Calculated properties

| Formula | Symmetry | System | Functional | Volume per atom [Å^3/atom] | experimental value |
|---|---|---|---|---|---|
| Ti5Ni3Pd3Al | Imm2 | at 6 GPa | DFT-r2SCAN | 13.8 | - |
| wolframite InTaO4 | P2/c | -0.5% biaxial strain in the (001) plane | PET-OMat-S (machine-learned potential) | 12.5 | unstrained InTaO4 (P2/c): volume 11.98 Å³/atom (diffraction) |
| Al4BAs4Sb | R3m | - | DFT-PBEsol | 22.3 | - |
| Co5NiIn6 | Cmmm | - | PET-OMat-S (machine-learned potential) | 15.3 | - |
| RbSnBi | P63mc | - | DFT-PBEsol | 39.8 | - |
| RuPtNi3Al5 | P4mm | - | MS1 | 12.6 | - |
| RuIr | P-3m1 | -1% biaxial strain in the (0001) plane | MACE-MPA-0 (machine-learned potential) | 14.0 | - |
| PbAg2GeO4 | I222 | at 8 GPa | DFT-HSE06 | 13.8 | - |
| Sc3InAlN5 | R3m | at 6 GPa | DFT-r2SCAN | 10.8 | - |
| Pd5Ni | P-62m | - | MS-PBEl | 14.3 | - |
| AuPbBi | P3m1 | - | DFT-PBEsol | 28.1 | - |
| Sc2V3Rh | R-3m | - | OFR2 | 16.1 | - |
| LaGa2 | P6/mmm | +1% uniaxial strain along [1-100] | DFT-HSE06 | 24.1 | unstrained LaGa2 (P6/mmm): volume 23.79 Å³/atom (diffraction) |
| Pb2AgCuS2F2 | P-4m2 | - | PET-MAD-S 1.6 (machine-learned potential) | 18.2 | - |
| C6H10Se6 | C2 | at 6 GPa | r2SCAN+D3(BJ) | 11.4 | - |
| TeAs2 | P-3m1 | -0.75% uniaxial strain along [1-100] | SCAN+rVV10 | 24.1 | - |